Hartree-Fock predicts that KHF2 (P63/mmc) has a volume of 17.9 Å3/atom. Measurements on KHF2 (I4/mcm) find a volume of 13.68 Å³/atom (diffraction). PET-OMat-S (machine-learned potential) gives FeCr₂Te₄ (C2/m) a volume of 22.9 Å3/atom.